r²SCAN gives In2Cu2Pd5 (#65) a K_0 of 156 GPa.

HSE gives zinc sulfide (#205) (wavelength: 193) a 193 nm refractive index calculated with the HSE06 hybrid functional of 2.55 and a Δn at 193 nm (HSE06 bands) of 0.000.

HSE predicts that CuSbTeS (P3m1) has a calculated lowest direct bandgap of 1.37 eV, a calculated band gap in the presence of spin-orbit coupling of 0.96 eV, a density ρ of 5.80 g/cm^3 and an energy relative to competing phases of 66 meV per atom.

r²SCAN predicts that TiTa5B12 (R-3m) has a density ρ of 11.08 g/cm^3, an energy relative to competing phases of 38 meV per atom, a crystal binding energy relative to isolated atoms of 7.37 eV per atom and a density of states at the Fermi energy of 0.27 per eV per atom.

Boltzmann equation in r2SCAN+rVV10 predicts that Sc2O2Se (#164) (temperature: 300) has an average lattice thermal conductivity at room temperature (r2SCAN+rVV10) of 13.6 W m-1 K-1, a lowest principal lattice thermal conductivity at room temperature from the phonon Boltzmann equation with r2SCAN force constants of 12.00 W m-1 K-1, a κ_L anisotropy (max/min) at room temperature from the r²SCAN phonon BTE of 1.20, an average phonon linewidth-to-frequency ratio at room temperature from the Boltzmann transport equation with r2SCAN of 1.29 % and a r2SCAN BTE coherent share of κ_lat at room temperature of 1.05 %.

r2SCAN, for the best-conducting or the mean polarisation gives Rb2K4O (P21/m) a lowest plasmon resonance energy (max-conductivity or avg. polarization) of 2.92 eV.

r2SCAN+rVV10 predicts that Y3BaTe4 (#166) has a magnetic moment per atom of 0.00 μ_B/atom.

r2SCAN+rVV10 predicts that Cu2Pr2Ba (#65) has a V/N of 30.6 Å^3/atom.

HSE gives delafossite ScAgO2 (#166) a calculated energy band gap of 3.54 eV. Measurements on it find an optical gap of 3.8 eV (powder, diffuse reflectance).

r2SCAN+rVV10 gives Ba5Sn6O15 (P-3m1) a ΔE_f of -2.39 eV per atom.

r²SCAN gives a (1 3 1)-oriented surface of Ga2ZnY (#63) a work function Φ of 4.07 eV.

r2SCAN+U gives a (10-14)-oriented surface of NiTiB2O6 (#148) a surface formation energy of 0.97 J/m2.

Ziman's formula (on r2SCAN's electron-phonon coupling, with PBEsol's spin-orbit correction) gives Cu2LuCa2Si2S (#166) (spin-orbit: if heavy) a temperature coefficient of the phonon-limited resistivity at room temperature (r2SCAN, with any spin-orbit correction) of 0.384 % per K.

GGA-PBEsol gives the (111) surface of Sc2NiIn (Fm-3m) (no spin) a surface formation energy of 1.17 J/m2.

r²SCAN predicts that the (10-17) surface of CaLa2Si2S2 (R-3m) has a work function Φ of 2.80 eV.

r2SCAN+rVV10 gives germanium ditelluride (#33) (no spin) a ΔE_f of 0.00 eV per atom.